According to PBE0, CaClI (C2/m, #12) (under 2 GPa pressure) has a calculated lowest direct band-gap energy E_dir of 6.128 eV. At the LC-ωPBE level, Ag2HgSiTe4 (Pmn21, #31) shows a calculated lowest direct band-gap energy E_dir of 5.147 eV. According to evGW@r2SCAN, NaCu3Se2 (P-3m1, #164) has a calculated lowest direct band-gap energy E_dir of 1.663 eV. At the PBEsol level, Rb2CdF2Cl2 (I4/mmm, #139) shows a calculated lowest direct band-gap energy E_dir of 4.032 eV. According to WC, ordered Mg0.5Cd0.5Se (P-4m2, #115) (under biaxial strain of -3.6% in the (001) plane, other dimensions fixed) has a calculated lowest direct band-gap energy E_dir of 1.573 eV. According to PBEsol+D3(BJ), MgZnCd5Te7 (Cm, #8) has a calculated lowest direct band-gap energy E_dir of 0.905 eV. At the HSE06 level, Ca2Sn3O8 (C2/m) shows a calculated lowest direct band-gap energy E_dir of 4.602 eV. At the LDA level, zinc blende BP (-2.4% [001] uniaxial strain, lateral dimensions fixed) shows a calculated lowest direct band-gap energy E_dir of 3.192 eV. Experimentally, BP (F-43m) has a smallest direct gap of 4.25 eV (film, photo- and electroreflectance). At the r2SCAN+D3(BJ) level, Cd3In2GaP3Se3 (Cm) (-0.8% biaxial strain in the (010) plane) shows a calculated lowest direct band-gap energy E_dir of 1.009 eV. At the rMGGAC level, Li2Sr2PSb (P-6m2, #187) shows a calculated lowest direct band-gap energy E_dir of 1.925 eV. According to evGW0@r2SCAN, Sr2CuInO3S (P4/nmm) has a calculated lowest direct band-gap energy E_dir of 1.917 eV. In the lab, it shows a band gap of 2.29 eV (powder, diffuse reflectance). According to r2SCAN, Al3NP2 (P-4m2, #115) (uniaxially strained by -1.5% along [001]) has a calculated lowest direct band-gap energy E_dir of 0.870 eV.